First-principles data

Formula	Space group	Theory	Remark	Volume per atom [A^3/atom]	observed
Al3As4Ga3Sb2	Cm	PET-OMat-S+D3(BJ) (machine-learned potential)	-	24.8	-
CGe3Si4	P-43m	GGA-PBEsol	-	17.9	-
NiCu5	P4/mmm	EAM (force field)	-	11.7	-
GaN3Sc2	I4/mmm	revTPSS	-	11.0	-
KRbMn2F6	Fm-3m	GGA-PBE	not the ground state	15.6	-
TiVO4	Pmn21	GGA-PBEsol	-	16.1	-
Pd	Fm-3m	GGA-PBE	-	15.4	volume 14.75 Å³/atom (diffraction)
AsBiGaIn	R3m	GGA-PBE	-	31.3	-
ordered Al0.25In0.75As0.25Sb0.75	R3m	PET-OMAD-S+D3(BJ) (machine-learned potential)	-	30.4	-
Mo4S3Te4Se	Pm	rev-vdW-DF2	-	22.0	-
HfO4Sn	P2/c	MACE-MPA-0 (machine-learned potential)	-	14.1	-
ordered W0.5Mo0.5Te2	P-6m2	optB88-vdW	-	27.3	-